DFT results

Q: What does DFT (PBEsol) give for the (001) surface plane of monoclinic hafnia [P2₁/c] (10.5 Å film) (remark: doubtful: a label or description may not fit the structure that was computed)?
A: The electron affinity (EA) is 3.0 eV.
As measured, HfO2 (phase not stated) has an electron affinity of 2.5 eV.

Q: What does r2SCAN+D3(BJ) give for neutral P on the As site (PAs) in ordered AlP₀.₅As₀.₅ [R3m] (52-atom cell, from the pure elements) (remark: doubtful: it includes the strain energy of another functional's geometry)?
A: The defect formation enthalpy ΔHf is -0.2 eV.

Q: What does MACE-MPA-0 (machine-learned potential) give for the (010) surface of M'-YTaO4 [P2/c] (10.8 Å film)?
A: The specific surface energy is 0.6 J m-2.

Task: estimate the DFT (PBEsol) result for the (010) surface plane of AlAs₅Ga₃In [Imm2] (4.1 Å film).
Answer: calculated electronic band gap 1.3 eV

Q: What does DFT (PBEsol) give for gamma-P3N5 [Imm2]?
A: The calculated min. direct gap is 3.179 eV.

Task: estimate the DFT (PBEsol) result for palladium [Fm3̄m].
Answer: volume 15 A^3/atom
When it is measured, the volume is 14.71 Å³/atom (diffraction).

Q: What does DFT (r2SCAN) give for a neutral vacancy on the Cu sublattice (VCu) in Cu₂H₂Th [P6/mmm] (30-atom cell)?
A: The displacement d_max of the most displaced host atom is 0.291 angstrom.

Q: What does DFT-LDA give for Na12Zn2SeS7 [P3m1] (remark: doubtful: it includes the strain energy of another functional's geometry)?
A: The E_form is -1.1 eV atom⁻¹.